DFT results

According to MACE-MPA-0 (machine-learned potential), orthorhombic Mg$_{3}$CO [Cmme] (at p = 8 GPa) has a volume per atom of 12.8 Å3/atom.
In the lab, HfO2 (monoclinic, P21/c) shows a smallest direct gap of 5.61 eV (powder, 300 K, diffuse reflectance). According to PBEsol, cubic HfO$_{2}$ [Fm$\bar{3}$m] has a computed min. direct gap of 3.747 eV.
At the CHGNet 0.3.0 (machine-learned potential) level, orthorhombic BiSbO$_{4}$ [Cmmm] (ε_[001] = +1.6%, uniaxial) shows a strain energy per atom of 1.785 meV per atom and a uniaxial stress (tension positive) of 2.558 GPa.
At the r²SCAN level, kagome LuMn6Sn6 [P6/mmm] (spins ferromagnetic) (remark: doubtful: it includes the strain energy of another functional's geometry) shows a formation energy per atom of -0.15 eV atom⁻¹.
According to MACE-MPA-0 (machine-learned potential), monoclinic Sc$_{2}$GeSiO$_{7}$ [Cm] (remark: without LO-TO splitting) has a highest phonon wavenumber at q = 0 (without LO–TO splitting) of 1013 cm-1.
According to PBE+D3(BJ), tetragonal PbOS [P4/nmm] has a D$_{calc}$ of 8.130 g/cm3, a mean NN distance of 2.520 Å, a unit-cell parameter a of 3.729 Å, a cell parameter along the c axis of 7.498 Å and a mean Pb-site bond distance (CN = 4) of 2.290 Å.
At the LDA level, tetragonal Mn$_{2}$GaAl$_{2}$Ge [P4mm] (ε$_{biax}$ = +1.6% in the (001) plane, all other strains zero) shows a density of states N(E) averaged over approximately E$_{F}$ ± 0.2 eV of 0.434 states/eV per atom, an electron spin polarization in an energy window around E$_{F}$ of -11.67 % and a highest spin magnetic moment among all atomic sites of 2.283 μB.
At the PBEsol level, Mg2TlGa [F-43m] shows a density of states N(E) averaged over approximately E$_{F}$ ± 0.2 eV of 0.386 states/eV per atom.
When unstrained ZrO2 (baddeleyite, P21/c) is measured, the size of the birefringence is 0.07 (greatest minus least index). When unstrained ZrO2 (phase not stated) is measured, the electronic permittivity is 4.8 (refractive index squared) and the refractive index is 2.05. At the PBEsol level, anatase-type ZrO$_{2}$ (with the lattice vectors of SnO$_{2}$) shows a lowest zone-center optical phonon frequency (negative if imaginary) of 121.9 cm-1, an average high-frequency dielectric constant of 4.497, a static refractive index n(0) averaged over directions of 2.121 and a birefringence n$_{∥}$ − n$_{⊥}$ relative to the optic axis of -0.052.
At the PET-OMat-S (machine-learned potential) level, trigonal CoIr$_{2}$Si$_{6}$ [P$\bar{3}$m1] shows a bulk modulus B of 172 GPa.
According to HSE06, a two-dimensional crystal of ZrSSe (with the lattice vectors of PtSSe) (remark: doubtful) has a CBM depth below vacuum of 4.99 eV.
According to PBE, a two-dimensional crystal of TiSe$_{2}$ has a vacuum work function of 5.26 eV.
Experiment gives Hf2Cu (I4/mmm) a = 3.164, c = 11.153 Å (C11b). According to r²SCAN, MoSi2-type Hf$_{2}$Cu has a unit-cell parameter a of 3.155 Å, a cell parameter along the c axis of 11.17 Å, a D$_{calc}$ of 12.56 g/cm3 and a mean NN distance of 2.832 Å.
At the PBE level, FePtNi2 [P-6m2] (+2.4% uniaxial strain along [1-100], other dimensions held) shows a mean NN distance of 2.525 Å, a min. Fe–1NN distance of 2.488 Å and a maximum distance from Fe to its first-shell neighbors of 2.683 Å.
According to PBE, Hf2MnCo [I4mm] (remark: doubtful: the average over energy may be far from the value at the Fermi level itself, and can even change the other way) has a density of states N(E) averaged over approximately E$_{F}$ ± 0.4 eV of 0.696 states/eV per atom.
According to PW91, hexagonal VN [P$\bar{6}$m2] (with the lattice vectors of TaN) has a Fermi-surface average of v$_{F}$ of 2.013 10⁵ m/s.